Computed values

3R-LaCuO2, +1% [11-20] uniaxial strain
functional: LDA
lowest zone-centre optic mode frequency (negative when imaginary): 117.1 cm⁻¹

RbTlPb2Cl6 (space group R3, #146)
functional: HSE06
remark: without LO-TO splitting
highest Γ-point phonon frequency: 234 cm⁻¹

HfIr2Ga (space group I4/mmm, #139)
functional: PBEsol
Debye temperature from elastic constants: 314.9 K

Ta2Si3C4Ge (space group I-4m2, #119), (110) in-plane biaxial strain of -4.5%
functional: r2SCAN
perpendicular strain ε_⊥ along the (110) normal: 5.717 %

LaPdGeC (space group P4/nmm, #129)
functional: PBEsol
enthalpy of formation: -0.4 eV per atom

Sr2V2O7 (space group C2/m, #12)
functional: vdW-DF2
remark: doubtful
m_e*: 2.53 m_e

In4GaAs5 (space group I-4, #82)
functional: HSE06
V/N: 27 Å^3/atom

ScNbO4 (space group I41/a, #88)
functional: PBEsol
V/N: 11 Å^3/atom

Ga3AlSb3As (space group Cm)
functional: PBEsol
remark: doubtful: the gap is so narrow that the bands may be inverted
m_e*: 0.12 m_e

MgPb3SeSTe2 (space group Pm, #6)
functional: HSEsol
theoretical energy band gap: 1.4 eV

CuIrS2 (space group P21/m, #11)
functional: LDA
enthalpy of formation: -0.4 eV per atom

Al4Te3SeAt4 (space group P1, #1)
functional: rVV10
V/N: 37 Å^3/atom

TaMo4W (space group Amm2, #38)
functional: r²SCAN+SOC
near-Fermi-level density of states (DOS, window half-width ≈ 0.4 eV): 0.473 states/eV per atom
ΔE_mix vs. Cmmm Ta5W and Cmmm Mo5W: -91.45 meV/atom

Mn3Ag3O4 (space group R-3m, #166)
functional: r2SCAN
remark: not the ground state
enthalpy of formation: -0.7 eV per atom

Pb2ZnS3 (space group Immm)
functional: MACE-MPA-0 (machine-learned potential)
V/N: 23 Å^3/atom

SnGe2O6 (space group P-31m, #162)
functional: LDA (VWN)
remark: doubtful
hole eff. mass (directional harmonic avg.): 3.924 m_e

NaCu3S2 (space group P-3m1, #164)
functional: PBEsol
bulk modulus B: 25 GPa

CsMgAgSe2 (space group Cmme, #67)
functional: optPBE-vdW
enthalpy of formation: -1.0 eV per atom

SrRu2O6 (space group P-31m, #162)
functional: rVV10
remark: without LO-TO splitting
highest Γ-point phonon frequency: 631 cm⁻¹
measured: highest zone-centre phonon 632.5 cm⁻¹ (layered hexagonal, Ru honeycomb, powder, 300 K, polarized Raman)

ZB InP, (110) in-plane biaxial strain of +2%
functional: PBEsol
remark: without LO-TO splitting
highest Γ-point phonon frequency: 288 cm⁻¹
measured: unstrained InP (zincblende, F-43m): highest zone-centre phonon 308.2 cm⁻¹ (4.2 K, quoted from earlier work)

Rh3PtGa2 (space group P2/m, #10)
functional: HISS
V/N: 14 Å^3/atom

AgBiF4 (space group P4/mmm)
functional: rMS-RPBEl
V/N: 16 Å^3/atom

BaSr3Cu2O4Se2 (space group I4mm)
functional: PBEsol
bulk modulus B: 72 GPa

Al7P5Sb2 (space group R3m, #160)
functional: PBEsol
remark: without LO-TO splitting
highest Γ-point phonon frequency: 460 cm⁻¹

InGa5AlSb7 (space group R3m, #160)
functional: LDA
V/N: 29 Å^3/atom

HfCdGa2 (space group P4/mmm, #123)
functional: RPA@r²SCAN
enthalpy of formation: -0.3 eV per atom

Fr2NbSeI4Cl (space group I4mm, #107)
functional: PBEsol
remark: doubtful
hole eff. mass (directional harmonic avg.): 0.714 m_e

YNiMnZn (space group R3m, #160)
functional: PBEsol
enthalpy of formation: -0.1 eV per atom

Se (space group C2/m)
functional: HSE06+D3(BJ)
theoretical energy band gap: 0.8 eV
measured: Se (hexagonal selenium, P3121): band gap 1.8 eV (quoted experimental value)

Cu3In3SeS5 (space group P31m, #157)
functional: rev-vdW-DF2
remark: doubtful: it includes the strain energy of another functional's geometry
enthalpy of formation: -0.5 eV per atom

LiAgIn2 (space group Fm-3m)
functional: WC
near-Fermi-level density of states (DOS, window half-width ≈ 0.2 eV): 0.297 states/eV per atom
mean Fermi speed: 12.47 10⁵ m/s

H3SBr (space group R3m, #160), ε = +3% along [1-100], all other strain components zero
functional: optB88-vdW
lowest zone-centre optic mode frequency (negative when imaginary): 103.5 cm⁻¹